Simulation summary

| Compound | Symmetry | Case | Theory | Remark | Result | experiment |
|---|---|---|---|---|---|---|
| PbSiGe2 | Pmm2 | - | GAM | - | E_f 0.31 eV per atom | - |
| Au₃B₂Y | P6/mmm, no. 191 | - | PBEsol | - | second-order elastic constant C33 241.5 GPa; second-order elastic constant C44 70.82 GPa; direction-averaged ωp 5.670 eV; ωp (basal plane) 5.055 eV; c-axis unscreened plasma energy 6.732 eV; directionally averaged resistivity–mean free path product 9.727 10⁻¹⁶ Ω m² | - |
| C₄SiTa₂W | P3m1, no. 156 | under biaxial strain of -1.6% in the (0001) plane | LDA | - | atomic volume 12.3 Å³/atom | - |
| L12 AgPt₃ | - | under biaxial strain of +0.8% in the (001) plane | EAM (force field) | - | atomic volume 15.1 Å³/atom | unstrained AgPt3 (Pm-3m): volume 14.83 Å³/atom (diffraction) |
| Br₃ClF₄Rb₂Sc₂ | I4mm, no. 107 | - | BEEF-vdW | - | formation energy referenced to the P4/mmm phases of RbScF₂Cl₂ and RbScF₂Br₂ 1.838 meV atom⁻¹ | - |
| HfSSe | P-3m1 | - | r2SCANh | - | computed Eg (direct) 2.438 eV | - |
| Co₂Cu₂NiPt | P4/mmm, no. 123 | under biaxial strain of -1% in the (001) plane | PBEsol | - | magnetization M 0.67 μ_B/atom | - |
| Ba₃Cl₂IP₃Sr₃ | Cm, no. 8 | under biaxial strain of -2.4% in the (001) plane | HSE06 | - | longest center-to-vertex distance in the Cl coordination polyhedron 3.521 Å; perpendicular strain ε⊥ along the (001) normal 1.973 % | - |
| AgLuSeTe | R3̄m, no. 166 | - | HSE06 | - | E_f -1.17 eV per atom | - |
| CaGeSiZn₂ | Cmcm, no. 63 | - | PBEsol | doubtful: it relaxed to a cell whose proportions differ from the given one's by over 8% | D(E) averaged from about 0.4 eV below to about 0.4 eV above EF 0.256 states/eV per atom; maximum phonon frequency at Γ (simulation cell) 378.6 cm^-1; formation energy referenced to the I4/mmm phases of CaZn₂Si₂ and CaZn₂Ge₂ 1.752 meV atom⁻¹ | - |
| SSe₂TeZn₄ | C2/m, no. 12 | - | HSE06 | - | D(E) averaged from about 0.2 eV below to about 0.2 eV above EF 0.089 states/eV per atom | - |
| zinc-blende MgSe | F4̄3m, no. 216 | - | r²SCAN | - | atomic volume 26.2 Å³/atom | - |
| fluorite-type PtSn₂ | - | - | SCAN | - | D(E) averaged from about 0.2 eV below to about 0.2 eV above EF 0.307 states/eV per atom; mean magnitude of the group velocity on the Fermi surface 9.121 10⁵ m/s | - |
| CuPd₂Sn₄ | R3̄m, no. 166 | at a pressure of 3 GPa | PBEsol | without LO-TO splitting | maximum zone-center phonon frequency (no LO-TO splitting) 237 cm^-1 | - |
| LiNbOsSn | F4̄3m, no. 216 | - | RPA@r2SCAN | - | E_f -0.37 eV per atom | - |
| LiNbO3-type MgO₃Ti | - | under uniaxial strain of +1% in the [112̄0] direction | PET-OMat-S (machine-learned potential) | - | E_strain 0.746 meV atom⁻¹; uniaxial stress σ (positive in tension) 2.225 GPa | - |